DFT results

r2SCAN+rVV10 predicts that orthorhombic hafnium diantimonide (HfSb2) (space group Cmcm, no. 63) has a mean atomic volume of 24.6 A^3/atom. Experiment gives HfSb2 (Pnnm) a volume of 24.00 Å³/atom (diffraction).

r2SCAN+rVV10 predicts that trigonal sodium thallium telluride Na6TlTe2 (space group P3m1, no. 156) has a mean atomic volume of 31.0 A^3/atom.